When intermetallic HfVW₂ [F4̄3m] is calculated with DFT (PBEsol), the volume is 16.0 A^3/atom. When tungsten sulfide (WS₃) [P4/ncc] is calculated with DFT-LDA, the volume is 22.6 A^3/atom. We ran r2SCAN+D4 on NaGaH4 [F-43m] and found that its volume is 13.2 A^3/atom. As measured, NaGaH4 (Cmcm) has a volume of 13.32 Å³/atom (diffraction). We ran DFT (r2SCAN) on Al2B4N3P3 [C222] (+1.5% uniaxial strain along [100]) and found that its volume is 10.3 A^3/atom. We ran DFT (r2SCAN) on ScGaN2 [P4/nmm] and found that its volume is 10.5 A^3/atom. When InB₂As₃ [Imm2] is calculated with PET-OMAD-S (machine-learned potential), the volume is 17.4 A^3/atom. When intermetallic Li₅Pd [P6̄2m] is calculated with vdW-DF3-opt2, the volume is 15.7 A^3/atom. We ran DFT (PBEsol) on francium scandium sulfide (FrScS₂) [P6₃/mmc] and found that its volume is 25.6 A^3/atom. When iron manganese boride (FeMn₃B₂) [Fmm2] (-1% biaxial strain in the (001) plane) is calculated with rMS-RPBEl, the volume is 8.4 A^3/atom. When Si₅C₂Ge₃ [R3m] (at 2 GPa) is calculated with optPBE-vdW, the volume is 16.8 A^3/atom. We ran DFT (r2SCAN) on BaB2SnO6 [R-3] (-1.5% biaxial strain in the (0001) plane) and found that its volume is 12.8 A^3/atom. We ran hybrid DFT (HSE06) on intermetallic Eu₃Bi₂ [P3̄m1] and found that its volume is 39.4 A^3/atom. When B2 AlRh (-2% uniaxial strain along [110]) is calculated with PET-OMat-S (machine-learned potential), the volume is 13.4 A^3/atom. When Rb2AuF5 [P4/mmm] is calculated with DFT (r2SCAN), the volume is 20.5 A^3/atom. When copper zinc tin sulfide (Cu₂ZnSnS₄) [I4̄2m] is calculated with r2SCAN+D3(BJ)-ATM, the volume is 19.6 A^3/atom. Experiment gives Cu2ZnSnS4 (I-4) a volume of 20.02 Å³/atom (293 K, diffraction). When Zn₄MgSe₂Te₃ [I4̄m2] (-1.2% uniaxial strain along [001]) is calculated with DFT (r2SCAN), the volume is 26.8 A^3/atom. When yttrium scandium gallium nitride (Y₂Sc₂GaN₅) [Immm] is calculated with r2SCAN+rVV10, the volume is 12.4 A^3/atom. We ran DFT (r2SCAN) on In₃Sc₃BN₇ [R3m] and found that its volume is 11.1 A^3/atom. When gallium aluminum antimonide (Ga₅Al₃Sb₈) [R3m] is calculated with DFT (PBEsol), the volume is 28.8 A^3/atom. When intermetallic TiAuZn [P4mm] is calculated with PET-OMat-S (machine-learned potential), the volume is 16.3 A^3/atom. When BaZn2MgSi2O8 [P-3] is calculated with DFT (r2SCAN), the volume is 11.6 A^3/atom. When intermetallic VFePtPd [I4̄m2] is calculated with DFT-LDA (remark: doubtful), the volume is 13.0 A^3/atom. We ran SOGGA on AuCuGa2Te2Se2 [C2] and found that its volume is 25.0 A^3/atom. When La2AuZnSi2 [P-6m2] is calculated with vdW-DF-C09, the volume is 22.5 A^3/atom. We ran DFT (PBEsol) on Ti6PtAg [Pm-3] and found that its volume is 15.8 A^3/atom. We ran hybrid DFT (HSE06) on cesium gold cadmium telluride (CsAuCdTe₂) [Cmme] and found that its volume is 38.2 A^3/atom. We ran DFT (PBEsol) on potassium telluride (KTe) [Pbam] and found that its volume is 34.2 A^3/atom. When KTe (P63/mmc) is measured, the volume is 42.70 Å³/atom (diffraction). When Rh [P6₃/mmc] (-2% biaxial strain in the (0001) plane) is calculated with r2SCAN+SOC, the volume is 13.4 A^3/atom. As measured, unstrained Rh (Fm-3m) has a volume of 13.75 Å³/atom (diffraction). When ZrSiC₂ [P3m1] (at 10 GPa) is calculated with DFT-LDA, the volume is 12.2 A^3/atom. We ran DFT (r2SCAN) on intermetallic Zn₂Ag₂Al [I4/mmm] and found that its volume is 15.8 A^3/atom. We ran rVV10 on Zr3S2Se4 [R3] (at 0.5 GPa) and found that its volume is 24.8 A^3/atom. When intermetallic MgLa₂Al [Fm3̄m] is calculated with DFT (r2SCAN), the volume is 29.2 A^3/atom.